Simulation summary

## CdAt2 (R-3m)
HSE06+D3 results
volume: 39.8 Å³/atom

## BaSrMgMoO6 (F-43m)
CHGNet 0.3.0 (machine-learned potential) results
volume: 13.4 Å³/atom

## BaZrO3 (R-3)
MACE-MPA-0 (machine-learned potential) results
volume: 17.0 Å³/atom
experimental value: BaZrO3 (Pm-3m): volume = 14.73 Å³/atom (diffraction)

## Mo2Cr3Fe (R-3m), at 12 GPa
SCAN results
volume: 12.0 Å³/atom

## MgLu3O (Pm-3m)
HISS results
volume: 21.0 Å³/atom

## PbSnTe2 (R3m)
revPBE0 results
volume: 36.4 Å³/atom

## TaFeIr2 (I-4m2)
PBEsol results
remark: not the ground state
volume: 13.9 Å³/atom

## pyrite-type tin dioxide (Pa-3), +1% uniaxial strain along [111]
rigid-ion Morse (force field) results
volume: 11.2 Å³/atom
experimental value: unstrained SnO2 (P42/mnm): volume = 11.91 Å³/atom (diffraction)

## LaEr2In (P4/mmm)
MACE-MPA-0 (machine-learned potential) results
volume: 29.9 Å³/atom

## LaNaOSe (P4/nmm)
optB88-vdW results
volume: 21.4 Å³/atom

## A15 Nb3Pt (Pm-3n)
LDA results
volume: 16.6 Å³/atom
experimental value: volume = 16.96 Å³/atom (diffraction)

## ZrTi2S3Se3 (P3m1)
rVV10 results
volume: 22.3 Å³/atom

## PtNi5Sn2 (I4/mmm)
LDA results
volume: 12.8 Å³/atom

## Li2InBiCl6 (R-3)
SevenNet-l3i5 (machine-learned potential) results
volume: 29.7 Å³/atom

## SiGe (P3m1), +1.5% biaxial strain in the (0001) plane
PBEsol results
volume: 22.0 Å³/atom

## Pt3Ni2Au (P4/mmm), at 7.5 GPa
EAM (force field) results
volume: 13.3 Å³/atom